| Compound | Symmetry | System | Functional | Remark | Highest optical phonon frequency at Γ [cm^-1] | expt. |
|---|---|---|---|---|---|---|
| Ni4Pd2PtMn | Pmmm, No. 47 | - | MACE-MPA-0 (machine-learned potential) | without LO-TO splitting | 233 | - |
| defect chalcopyrite CdAl2Se4 | I-4 | +2.4% biaxial strain in the (001) plane, other dimensions held | GGA-PBEsol | without LO-TO splitting | 357 | - |
| InS | - | sheet, on the lattice of InSe | PET-OMAD-S (machine-learned potential) | without LO-TO splitting | 263 | - |
| WReO6 | - | sheet, +1.2% biaxial strain in its plane | PET-MAD-S 1.6 (machine-learned potential) | without LO-TO splitting | 1048 | - |
| CuAu-ordered GaAlN2 | P-4m2 | -2% uniaxial strain along [001] | GGA-PBEsol | without LO-TO splitting | 686 | - |
| ReW3 | Immm, No. 71 | - | MACE-MPA-0 (machine-learned potential) | without LO-TO splitting | 187 | - |
| PbAu3 | Fm-3m, No. 225 | - | GGA-PBEsol | without LO-TO splitting | 99 | - |
| Hg8Se2Te3S3 | Pm | - | MACE-MPA-0 (machine-learned potential) | without LO-TO splitting | 224 | - |
| Zn4Te3S | P-43m | - | GGA-PBEsol | without LO-TO splitting | 261 | - |
| AlGa3P2Sb2 | Amm2, No. 38 | - | GGA-PBE | without LO-TO splitting | 368 | - |
| cubic boron monophosphide | - | - | GGA-PBE | without LO-TO splitting | 799 | highest zone-centre phonon = 794 cm⁻¹ (zinc blende, 300 K, Raman scattering) |
| Ge2Si | I-4m2, No. 119 | ε_biax = +1% in the (001) plane | Tersoff (force field) | without LO-TO splitting | 438 | - |
| stannous oxide | - | nanosheet, biaxial in-plane strain ε = +4% | DFT-LDA | without LO-TO splitting | 499 | - |
| TaScBa2O6 | Pmm2, No. 25 | ε_biax = -3% in the (010) plane | GGA-PBEsol | without LO-TO splitting | 710 | - |
| HfZrO4 | P21/c, No. 14 | [001] axis strained uniaxially by -1.5% | MACE-MPA-0+D3(BJ) (machine-learned potential) | without LO-TO splitting | 758 | - |
| GaBP2 | P3m1, No. 156 | (0001) biaxial strain, ε∥ = +2%, ε⊥ = 0 | PW91 | without LO-TO splitting | 683 | - |
| cubic perovskite SrNbO3 | Pm-3m | - | DFT-LDA | without LO-TO splitting | 662 | - |
| SnGeO4 | P21/c, No. 14 | ε_biax = -0.8% in the (001) plane | PET-MAD-S 1.6 (machine-learned potential) | without LO-TO splitting | 755 | - |
| GaInN2 | P-4m2, No. 115 | [001] axis strained uniaxially by +4.5% | r²SCAN | without LO-TO splitting | 628 | - |
| ZnBeSe2 | P3m1, No. 156 | under +4.5% shear between [1-100] and [0001] | PET-OMat-S (machine-learned potential) | without LO-TO splitting | 492 | - |
| Cu3Te2Se | P-6m2, No. 187 | - | SevenNet-l3i5 (machine-learned potential) | without LO-TO splitting | 219 | - |
| Nb2AsP | Imm2, No. 44 | (001) biaxial strain, ε∥ = +2%, ε⊥ = 0 | PET-OMAD-S (machine-learned potential) | without LO-TO splitting | 343 | - |
| AlIn5P4As2 | Cm, No. 8 | - | PET-MAD-S 1.6 (machine-learned potential) | without LO-TO splitting | 373 | - |
| lithium zirconium nitride | P-3m1, No. 164 | - | SevenNet-l3i5+D3(BJ) (machine-learned potential) | without LO-TO splitting | 608 | - |